Within PBE, BiCoTe (P2/m) is found to have an average volume per atom of 22.7 A^3/atom.
ilmenite-type cadmium titanium oxide (-2% biaxial strain in the (0001) plane) was studied in PBEsol, where its average volume per atom equals 11.5 A^3/atom. Experimentally, unstrained CdTiO3 (R-3) has a volume of 11.85 Å³/atom (diffraction).
tetragonal K2SnBr6 (P4/mnc) (+1.2% biaxial strain in the (001) plane) was studied in PBE+D3, where its average volume per atom equals 34.1 A^3/atom.
S3SnZn2 (P-3m1) was studied in PET-OMat-S (machine-learned potential), where its average volume per atom equals 19.2 A^3/atom.
Within PBE, Mg4SSe3 (R3m) is found to have an average volume per atom of 25.9 A^3/atom.
MoGe (P213) (+2% biaxial strain in the (001) plane) was studied in PBE, where its average volume per atom equals 16.1 A^3/atom.
Within SevenNet-0 (machine-learned potential), CrN5V4 (R-3m) (at 8 GPa) (remark: doubtful: it relaxed to a cell whose proportions differ from the given one's by over 8%) is found to have an average volume per atom of 8.5 A^3/atom.
Within PBE+D3(BJ), W3MoTe8 (Pm) (at 4 GPa) is found to have an average volume per atom of 23.1 A^3/atom.
MgSSeZn (P3m1) was studied in PET-OMAD-S (machine-learned potential), where its average volume per atom equals 22.5 A^3/atom.
Within LDA, CdHg2Te3 (C2) (+2.4% biaxial strain in the (001) plane) is found to have an average volume per atom of 29.9 A^3/atom.
Within PBE, Na3SrYSe4 (P-43m) is found to have an average volume per atom of 32.9 A^3/atom.
Within PET-OMat-S (machine-learned potential), CN4Nb4Ti (R3m) is found to have an average volume per atom of 10.9 A^3/atom.
Within revPBE, ClPRb4 (P-6m2) (at 2 GPa) is found to have an average volume per atom of 34.9 A^3/atom.
AuCd2CuSi2 (F222) was studied in PBEsol, where its average volume per atom equals 17.1 A^3/atom.
Within PET-OMat-S (machine-learned potential), EuBi3 (P4/mmm) is found to have an average volume per atom of 31.8 A^3/atom.
Within PBE, La2RuAlO6 (R-3) is found to have an average volume per atom of 11.9 A^3/atom.
Within GFN1-xTB (tight binding), Ge3Si (P-6m2) (-1% uniaxial strain along [0001]) is found to have an average volume per atom of 23.6 A^3/atom.
CaNb2O6Pb (P4mm) was studied in PBEsol, where its average volume per atom equals 13.0 A^3/atom.
Within r²SCAN, CNTaV (P31m) (-1.5% uniaxial strain along [11-20]) is found to have an average volume per atom of 10.0 A^3/atom.
AsIn2P (P-4m2) (-0.5% biaxial strain in the (001) plane) was studied in PBEsol, where its average volume per atom equals 26.5 A^3/atom.
Si7Sn9 (Cm) was studied in MACE-MPA-0+D3(BJ) (machine-learned potential), where its average volume per atom equals 27.4 A^3/atom.
Within optB88-vdW, trigonal selenium (-1.6% biaxial strain in the (0001) plane) is found to have an average volume per atom of 25.6 A^3/atom. In experiments on unstrained Se (P3121), the volume is 27.26 Å³/atom (diffraction).
NbTi (Cmmm) (+3% biaxial strain in the (010) plane) was studied in PBEsol, where its average volume per atom equals 17.4 A^3/atom.
Within rev-vdW-DF2, TiMoSTe3 (P3m1) (-2.25% uniaxial strain along [0001]) is found to have an average volume per atom of 24.0 A^3/atom.